DFT results

Task: estimate the DFT-LDA result for ZrNbO4 [Pmmn].
Answer: cell volume per atom 10 A^3/atom

Task: estimate the DFT (PBEsol) result for MgZn3S4 [Pm-3m] (at 5 GPa).
Answer: cell volume per atom 15 A^3/atom

Task: estimate the DFT (PBE) result for InAuPdBi [F-43m].
Answer: cell volume per atom 22 A^3/atom

Task: estimate the DFT (PBEsol) result for YNbO4 [I-4m2] (+1.2% (100) biaxial strain).
Answer: cell volume per atom 15 A^3/atom
In experiments on unstrained YNbO4 (C2/c), the volume is 12.36 Å³/atom (diffraction).

Task: estimate the DFT (PBEsol) result for HfZr2NbO8 [I-42m].
Answer: cell volume per atom 11 A^3/atom

Q: What does DFT (PBEsol) give for La2AsO2 [I4/mmm]?
A: The cell volume per atom is 21 A^3/atom.

Q: What does DFT (PBEsol) give for Ni3Cu3Al2 [P-4m2] (-0.5% biaxial strain in the (110) plane)?
A: The cell volume per atom is 11 A^3/atom.

Q: What does DFT (PBE) give for Hf4CN3 [Pmmm] (uniaxial strain ∥ [001]: -1.2%)?
A: The cell volume per atom is 12 A^3/atom.

Q: What does MACE-MPA-0 (machine-learned potential) give for InGaO3 [R3c] (+4.5% uniaxial strain along [0001])?
A: The cell volume per atom is 12 A^3/atom.
In experiments on unstrained InGaO3 (P63/mmc), the volume is 11.42 Å³/atom (diffraction).

Q: What does PET-MAD-S 1.6 (machine-learned potential) give for VNbCB [R3m]?
A: The cell volume per atom is 11 A^3/atom.

Q: What does DFT (PBEsol) give for Ga2Al2B3As7 [I-4m2] (external pressure of 2.5 GPa)?
A: The cell volume per atom is 18 A^3/atom.

Task: estimate the SevenNet-0 (machine-learned potential) result for Cu3Co3O8 [R-3m].
Answer: cell volume per atom 10 A^3/atom